Compound & Space group & System & Functional & Remark & Result & experimental value \\
\hline
tetragonal Mo1 Nb7 & P4/mmm & neutral Mo-on-Nb antisite (Mo_Nb) (site 1 of 4), molybdenum-rich, 32 atoms/cell & DFT (PBEsol) & - & E_form -0.3 eV & - \\
rhombohedral Au2 Ni3 Sn2 & R-3m & - & r2SCAN meta-GGA & - & average DOS within approximately ±0.2 eV of the Fermi level 0.444 states/eV per atom & - \\
RaAg2SnS4 & I222 & - & HSE06 hybrid DFT & - & theoretical E_g^dir 2.273 eV & - \\
trigonal Hg1 P1 Sb1 & P3m1 & Ge substituting for Sb (Ge_Sb), 1/9 substitution & MS0 & - & substitutional energy -0.1 eV & - \\
hexagonal Mo1 Si1 V1(10-10) slab & P-62m & t_film = 5.7 Å & DFT-LDA & - & average DOS within approximately ±0.2 eV of the Fermi level 0.904 states/eV per atom & - \\
TiGe3O8 & P2/m & neutral Ge vacancy (site 1 of 2), 48-atom cell, from the pure elements & SCAN & doubtful: it includes the strain energy of another functional's geometry & E_form 11.8 eV & - \\
trigonal C3 Pb1 Si2 & P3m1 & P substituting for Si (P_Si) (site 1 of 4), 1/12 substitution & PBEsol+D3(BJ) & doubtful: it includes the strain energy of another functional's geometry & substitutional energy 1.6 eV & - \\
orthorhombic Al3 Nb2 Pt3 & Pmmn & - & DFT (PBEsol) & - & elastic-constant Debye temperature T_D 360.1 K & - \\
orthorhombic CuGeO3 & Pmma & - & HISS & not the ground state & theoretical largest gap near E_F 4.350 eV; theoretical ε(lowest unoccupied) − ε(highest occupied) 4.350 eV; highest spin magnetic moment among all atomic sites 0.800 Bohr magnetons & optical gap 3.5 eV (roughly, at an unstated temperature, from the absorption edge) \\
Cu$_{3}$Sn & P6$_{3}$/mmc & Re at the Sn position, 1/6 substitution & r2SCAN meta-GGA & - & lattice constant a 5.435 angstrom; cell length c 4.307 angstrom; average of the 12 shortest interatomic distances from the doping site 2.629 angstrom; ΔV_atom/V_atom -1.866 % & - \\
orthorhombic Nb1 O8 Sc2 V1 & Amm2 & - & DFT-LDA & - & theoretical band gap E_g 3.1 eV & - \\
orthorhombic Ca2 Se4 Sn1(010) slab & Pbam & t_film = 5.8 Å & HSE06 hybrid DFT & - & theoretical E_g^dir 1.935 eV & - \\
monoclinic As1 Au2 O8 P1 & C2 & - & PBEsol+D3(BJ) & - & electron effective mass m* 2.79 m₀ & - \\
monoclinic Ca2 Cr1 O7 P1 & Cm & neutral O vacancy (V_O) (site 2 of 5), 33-atom host supercell, chemical potentials taken from the elemental phases & WC & doubtful: it includes the strain energy of another functional's geometry & E_form 4.3 eV & - \\
tetragonal Ba1 Co2 Ge2(100) slab & I4/mmm & t_film = 5.9 Å & DFT (PBEsol) & - & WF 3.4 eV & - \\
monoclinic C1 Mo1 N3 Ti7 & Cm & neutral Ti vacancy (V_Ti) (site 6 of 7), 36-atom host supercell, chemical potentials taken from the elemental phases & PET-OMat-S (machine-learned potential) & - & E_form 3.6 eV & - \\
cubic Cu3 O4 Y1 & Pm-3n & F substituting for O (F_O), 1/16 substitution & HISS & - & average DOS within approximately ±0.4 eV of the Fermi level 0.254 states/eV per atom & - \\
hexagonal Se1 Te2 & P63mc & ultrathin sheet, 4-layer slab & r2SCAN+D3(BJ) & doubtful: the gap is so narrow that the bands may be crossed or inverted & theoretical band gap E_g 0.0 eV & - \\
Rb2TcF6 & P-3m1 & neutral Li interstitial, 27-atom cell & DFT (PBEsol) & doubtful: the average over energy may be far from the value at the Fermi level itself, and can even change the other way & average DOS within approximately ±0.4 eV of the Fermi level 0.895 states/eV per atom & - \\
cubic Ba1 Cr1 Nb1 O6 Sr1 & F-43m & - & rSCAN & not the ground state & magnetic moment 0.3 μ_B/atom & - \\
orthorhombic Mo2 Si8 V1 W1(010) slab & Cmm2 & t_film = 7.8 Å & HISS+SOC & doubtful: it includes the strain energy of another functional's geometry & surface energy 2.7 J/m^2 & - \\
tetragonal Al1 Ga6 Mg1 & P4/mmm & neutral Mg vacancy (V_Mg), 32-atom host supercell, chemical potentials taken from the elemental phases & r2SCAN meta-GGA & - & E_form 0.4 eV & - \\
monoclinic Co7 Ga3(010) slab & C2/m & t_film = 8.1 Å & r2SCAN meta-GGA & - & nearest-neighbor distance averaged over all atoms 2.409 angstrom; z_max − z_min of the slab's atomic positions 6.345 angstrom; smallest interatomic separation 2.351 angstrom & - \\
HfZrAg & P4/nmm & Au substituting for Ag, 1 in 8 & DFT (PBEsol) & - & substitutional energy -0.7 eV & - \\